Calculated properties

- NaNCO in R3m, #160, -1% (0001) biaxial strain: r²SCAN cell volume per atom 13.6 A^3/atom [experiment: unstrained NaNCO (R3m): volume 13.93 Å³/atom (diffraction)]
- zinc-blende CdSe in F-43m: PBE+D3(BJ) cell volume per atom 28.7 A^3/atom [experiment: CdSe (P63mc): volume 28.05 Å³/atom (diffraction)]
- ordered Sn₀.₅Ge₀.₂₅Si₀.₂₅ in P4̄m2, #115, ε_[001] = +3%, uniaxial: PET-MAD-S 1.6 (machine-learned potential) cell volume per atom 28.4 A^3/atom
- Al₂BP₃ in I4̄m2, #119, ε_[100] = -1%, uniaxial: PBEsol cell volume per atom 17.1 A^3/atom
- NbWMo in I4mm: PBEsol cell volume per atom 16.1 A^3/atom
- fcc iridium in Fm3̄m, #225: r²SCAN cell volume per atom 14.2 A^3/atom [experiment: volume 14.15 Å³/atom (diffraction)]
- ordered Sc₀.₅Al₀.₅N in P3m1, #156, +2.4% (0001) biaxial strain: PBEsol cell volume per atom 12.3 A^3/atom
- MgHgSe2 in R3m: PBE cell volume per atom 28.8 A^3/atom
- BaHgO2 in R-3m, -0.5% biaxial strain in the (0001) plane: PET-MAD-S 1.6+D3(BJ) (machine-learned potential) cell volume per atom 23.4 A^3/atom [experiment: unstrained BaHgO2 (P6322): volume 20.59 Å³/atom (diffraction)]
- Zn2SSe in P-4m2, -2% biaxial strain in the (001) plane: PBEsol cell volume per atom 20.3 A^3/atom
- B20 PtAl, external pressure of 1.5 GPa: PBE cell volume per atom 14.7 A^3/atom
- elpasolite Cs₂NaInF₆: PBEsol cell volume per atom 17.4 A^3/atom [experiment: volume 17.65 Å³/atom (diffraction)]
- magnesium orthogermanate in Fd3̄m, #227, +1.5% (001) biaxial strain: PBEsol cell volume per atom 10.2 A^3/atom [experiment: unstrained Mg2GeO4 (Fd-3m): volume 10.01 Å³/atom (diffraction)]
- ZrTa₂B₆ in R3̄m, #166: PET-OMAD-S (machine-learned potential) cell volume per atom 9.3 A^3/atom
- rhombohedral germanium telluride, external pressure of 2 GPa: r²SCAN cell volume per atom 26.4 A^3/atom [experiment: GeTe (Fm-3m) at ambient pressure: volume 27.27 Å³/atom (diffraction)]
- fluorite-type barium fluoride, external pressure of 2 GPa: PBE+D3(BJ) cell volume per atom 19.5 A^3/atom [experiment: BaF2 (Fm-3m) at ambient pressure: volume 19.86 Å³/atom (diffraction)]
- nitratine (sodium nitrate), external pressure of 5 GPa: LDA cell volume per atom 10.2 A^3/atom [experiment: NaNO3 (R-3c) at ambient pressure: volume 12.48 Å³/atom (293 K, diffraction)]
- LiInO2 in I41/amd, +1% biaxial strain in the (001) plane: PET-OMAD-S (machine-learned potential) cell volume per atom 11.0 A^3/atom
- Na₂HgO₂ in I4/mmm, #139: r²SCAN cell volume per atom 15.3 A^3/atom [experiment: volume 15.49 Å³/atom (diffraction)]
- omeiite (OsAs2) in Pnnm: PBE cell volume per atom 17.5 A^3/atom [experiment: volume 16.66 Å³/atom (298 K, diffraction)]
- In3PSb2 in Imm2: PBEsol cell volume per atom 31.3 A^3/atom
- WIr₂Ti in P4/mmm, #123: PBEsol cell volume per atom 14.7 A^3/atom
- ordered BeTe₀.₇₅Se₀.₂₅ in P4̄3m, #215: PET-OMAD-S+D3(BJ) (machine-learned potential) cell volume per atom 20.0 A^3/atom
- Mo in Im-3m: SCAN cell volume per atom 15.6 A^3/atom [experiment: volume 15.57 Å³/atom (diffraction)]